| crystal | symmetry | case | theory | result | measured |
|---|---|---|---|---|---|
| CdSe | Fm-3m | Br substituting for Se, 1 in 16 | HSE06 | computed widest gap near the Fermi level 0.308 eV; computed gap between filled and empty levels 0.000 eV | undoped CdSe (hexagonal (α)): band gap 1.7 eV (direct) |
| CaMnCl4 | - | Cr substituting for Mn in a sheet, 1 in 6 | HSE06 | computed widest gap near the Fermi level 3.597 eV; computed gap between filled and empty levels 3.597 eV; net spin moment of the cell 29 μB; largest spin moment on one atom 4.642 μB | - |
| monoclinic Zn₂GeSi₂O₈ | C2/m | - | r2SCAN | computed widest gap near the Fermi level 3.471 eV; computed gap between filled and empty levels 3.471 eV | - |
| CuInTe2 | I-42d | - | DD-r2SCANH | computed widest gap near the Fermi level 0.891 eV; computed gap between filled and empty levels 0.891 eV | band gap 0.95 eV |
| SrSi2-type barium silicide | - | Mg substituting for Si, 1 out of 16 | HISS | computed widest gap near the Fermi level 0.333 eV; computed gap between filled and empty levels 0.333 eV | undoped BaSi2 (orthorhombic BaSi2 type, Pnma): band gap 1.3 eV (300 K, indirect) |
| MgCd5STe5 | P3m1 | - | B1WC | computed widest gap near the Fermi level 1.592 eV; computed gap between filled and empty levels 1.592 eV | - |
| rhombohedral barium hafnium sulfide | R3̄c | La substituting for Ba, 1 out of 6 | r2SCAN | computed widest gap near the Fermi level 1.592 eV; computed gap between filled and empty levels 0.000 eV | - |
| MgAcReO6 | P312 | - | r2SCANh | computed widest gap near the Fermi level 2.973 eV; computed gap between filled and empty levels 2.973 eV | - |